Calculated properties

r2SCAN+rVV10 predicts that K4MgI6 [R-3c] has an atomic volume of 39.7 Å3/atom.
r2SCAN+rVV10 gives Cl1 F1 Mn1 [Pmmn, no. 59] an atomic volume of 18.6 Å3/atom.
r2SCAN+rVV10 gives Ba3 Ga1 N3 [P2_1/c, no. 14] an atomic volume of 19.7 Å3/atom.
r2SCAN meta-GGA predicts that Fe1 In2 Ti2 [I4/mmm, no. 139] has an atomic volume of 18.3 Å3/atom.
r2SCAN meta-GGA predicts that Li1 Mg1 Rh1 Sn1 [F-43m, no. 216] has an atomic volume of 16.2 Å3/atom.
HSEsol predicts that K2 Pb1 S2 [P31m, no. 157] has an atomic volume of 29.5 Å3/atom.
r2SCAN meta-GGA gives Cu4 Ga3 Os1 Te8 [P-4, no. 81] an atomic volume of 26.9 Å3/atom.
r2SCAN meta-GGA gives NiPt3Zn4 [Cmmm] an atomic volume of 13.6 Å3/atom.
r2SCAN+D4 predicts that As4 Si1 Te7 [P-3m1, no. 164] has an atomic volume of 27.5 Å3/atom.
r2SCAN meta-GGA predicts that Al3PSe3 [Cmc21] has an atomic volume of 23.6 Å3/atom.
r2SCAN meta-GGA predicts that LiMgAlP2 [P-4m2] has an atomic volume of 18.8 Å3/atom.
HSE06 hybrid DFT predicts that Be1 O9 Si4 [C2, no. 5] has an atomic volume of 13.4 Å3/atom.
HSE06+D3 gives Cs3 Na1 S8 W2 [P-3m1, no. 164] an atomic volume of 30.2 Å3/atom.
r2SCAN meta-GGA predicts that C2 Hf1 Hg2 Ti2 [R-3m, no. 166] has an atomic volume of 15.2 Å3/atom.
r2SCAN meta-GGA gives Be7 Co4 Si1 Ti3 [Immm, no. 71] an atomic volume of 10.4 Å3/atom.
r2SCAN meta-GGA gives Sr3SiC2O4 [Pnma] an atomic volume of 18.0 Å3/atom.
HSE06 hybrid DFT gives Be1 Ca7 Mn8 O48 Te8 [P3, no. 143] an atomic volume of 12.4 Å3/atom.
r2SCAN+rVV10 predicts that Bi1 Pb2 Rb1 Se4 [Pmm2, no. 25] has an atomic volume of 30.4 Å3/atom.
r2SCAN meta-GGA predicts that Ge1 O3 Sn1 [P-31c, no. 163] has an atomic volume of 15.4 Å3/atom.
r2SCAN meta-GGA predicts that La2Ni3 [R-3m] has an atomic volume of 22.7 Å3/atom. In experiments on La2Ni3 (Cmce), the volume is 19.68 Å³/atom (diffraction).
r2SCAN meta-GGA gives H1 Hg1 Pt4 Sn7 [R3m, no. 160] (NSP calculation) an atomic volume of 21.4 Å3/atom.
r2SCAN meta-GGA predicts that Sc2WAl3 [P4/mmm] has an atomic volume of 17.7 Å3/atom.
r2SCAN meta-GGA predicts that Ni6 Pt5 [P1, no. 1] has an atomic volume of 13.0 Å3/atom.
r2SCAN+U gives Cu1 Ni1 O7 P2 [C2, no. 5] an atomic volume of 10.6 Å3/atom.
r2SCAN+U gives V7SiO20 [P-1] an atomic volume of 13.8 Å3/atom.
r2SCAN meta-GGA predicts that Ca3ZnO4 [P3121] has an atomic volume of 13.2 Å3/atom.
r2SCAN meta-GGA predicts that Au12 Ba3 Cs1 La4 Zn4 [P6/mmm, no. 191] has an atomic volume of 26.6 Å3/atom.
r2SCAN meta-GGA gives ZrSe [P4/nmm] an atomic volume of 20.9 Å3/atom.
r2SCAN meta-GGA gives Cu2 O2 Sr2 Te2 Zn1 [I4/mmm, no. 139] an atomic volume of 18.9 Å3/atom.
HSE06 hybrid DFT gives ZnTiV2O8 [C2/m] an atomic volume of 12.2 Å3/atom.
r2SCAN+rVV10 predicts that TlTaO3 [Pm-3m] has an atomic volume of 13.1 Å3/atom.
r2SCAN+rVV10 predicts that Bi1 In3 S6 [C2/m, no. 12] has an atomic volume of 23.9 Å3/atom.